YTiB4 (Pmmm), 1 + 1 superlattice
functional: HSEsol
calculated band gap: 0.00 eV

AlCaSr (P4/nmm)
functional: DFT-HSE06
remark: without LO-TO splitting
highest zone-center phonon frequency: 208 cm⁻¹

AgBa2La2NaS6 (Amm2)
functional: DFT-r2SCAN
volume: 27.0 Å³ per atom

CaCl6Rh (R-3m)
functional: AM05
density of states within about 0.2 eV of the Fermi level: 1.545 states/eV per atom

Nb3Ti2 (R-3m)
functional: DFT-r2SCAN
volume: 17.6 Å³ per atom

Al4GaInP6 (P3m1), -3% (0001) biaxial strain
functional: GFN1-xTB (tight binding)
energy relative to the unstrained cell: 19.45 meV/atom
mean in-plane stress, positive in tension: -4.872 GPa

AlCuS2 (P63/mmc), +2.4% [11-20] uniaxial strain, lateral dimensions fixed
functional: r²SCAN+D3(BJ)-ATM
remark: without LO-TO splitting
highest zone-center phonon frequency: 498 cm⁻¹
observed: unstrained AlCuS2 (I-42d): highest zone-centre phonon 446 cm⁻¹ (single crystal, 300 K, Raman scattering)

Pt9MgAl2 (P-3m1)
functional: PET-OMat-S (machine-learned potential)
formation energy: -0.66 eV per atom

Ca2In2Se5 (P-3m1)
functional: DFT (LDA)
formation energy: -1.17 eV per atom

CuGa2Pt2 (P-3m1)
functional: DFT-r2SCAN
remark: without LO-TO splitting
highest zone-center phonon frequency: 216 cm⁻¹

InSSb3Se2Te3 (Cm)
functional: PET-OMAD-S+D3(BJ) (machine-learned potential)
formation energy: -0.26 eV per atom

beta-GaSe (P63/mmc), -0.75% uniaxial strain along [1-100]
functional: PET-OMat-S+D3(BJ) (machine-learned potential)
lowest optical phonon at the zone centre (negative if imaginary): 18.23 cm⁻¹